formula  symmetry  case  experiment  theory  result
orthorhombic Pb2GeSiO8  Cmm2, No. 35  -  -  GGA-PBEsol  lowest ω_opt(Γ) (< 0 if imaginary) 74.07 cm-1
tetragonal YSc4N5  I4/m, No. 87  -  -  r²SCAN  average volume per atom 12.1 Å³ per atom
trigonal HfSnS4  P-3m1, No. 164  (0001) biaxial strain, ε = -0.8%  -  HSE06@PBE  calculated direct band gap 2.473 eV
rhombohedral scandium aluminate  R32, No. 155  under an applied pressure of 2 GPa  ScAlO3 (Pnma) at ambient pressure: volume 9.30 Å³/atom (diffraction)  revPBE  average volume per atom 10.4 Å³ per atom